Within r2SCAN, Ni$_{6}$MgSi$_{4}$ (P-6m2) is found to have a volume per atom of 12 Å³/atom. Within r²SCAN+rVV10, InSb$_{3}$Se$_{6}$ (P2$_{1}$/m) is found to have a volume per atom of 28 Å³/atom. Within r2SCAN, ZrAg$_{2}$Te$_{3}$ (C2/m) is found to have a volume per atom of 29 Å³/atom. InGa2AlO6 (Pna21) was studied in r2SCAN, where its volume per atom equals 11 Å³/atom. Within r2SCAN, layered antiperovskite Li$_{7}$O$_{2}$Br$_{3}$ is found to have a volume per atom of 14 Å³/atom. Experiment gives it a volume of 14.66 Å³/atom (diffraction). Within r2SCAN, Fe5Ge2B (I4/mcm) is found to have a volume per atom of 11 Å³/atom. InPt$_{2}$Dy (P6$_{3}$/mmc) was studied in PBEsol, where its volume per atom equals 20 Å³/atom. Within r2SCAN, ScTaP$_{2}$O$_{12}$S (Cc) is found to have a volume per atom of 15 Å³/atom. NbZrC$_{2}$ (R-3m) was studied in r²SCAN+rVV10, where its volume per atom equals 12 Å³/atom. Zn$_{2}$AgF$_{5}$ (Cmcm) was studied in r²SCAN+rVV10, where its volume per atom equals 13 Å³/atom. Ga$_{2}$Cu$_{2}$Sm (I4/mmm) was studied in r2SCAN, where its volume per atom equals 17 Å³/atom. InZnPTe (R3m) was studied in r²SCAN+rVV10, where its volume per atom equals 27 Å³/atom. Co$_{3}$Lu (Pm-3m) was studied in r2SCAN, where its volume per atom equals 14 Å³/atom. Within r2SCAN, Ti6N (R-3) is found to have a volume per atom of 15 Å³/atom. Sn$_{2}$KSe$_{4}$ (Cm) was studied in r²SCAN+rVV10, where its volume per atom equals 32 Å³/atom. Within r²SCAN+rVV10, ScGaO3 (C2/m) is found to have a volume per atom of 12 Å³/atom. Ag2MgO4 (I41/a) was studied in r2SCAN, where its volume per atom equals 11 Å³/atom. CuZrSiAs (P4/nmm) was studied in PBEsol, where its volume per atom equals 16 Å³/atom. Within r²SCAN+rVV10, Sc$_{2}$Ge (Pnma) is found to have a volume per atom of 20 Å³/atom. SbOBr (P4/nmm) was studied in HSE06+D3, where its volume per atom equals 19 Å³/atom. Within r2SCAN, Zn$_{2}$GeSiSb$_{4}$ (I-4) is found to have a volume per atom of 28 Å³/atom. Zr24P8H (P2) was studied in r²SCAN+rVV10, where its volume per atom equals 19 Å³/atom. Within r2SCAN, AlZn$_{3}$Hf$_{2}$ (Pmm2) is found to have a volume per atom of 17 Å³/atom. Bi$_{2}$Sr$_{3}$Te$_{2}$S$_{4}$ (R-3m) was studied in vdW-DF-cx, where its volume per atom equals 29 Å³/atom.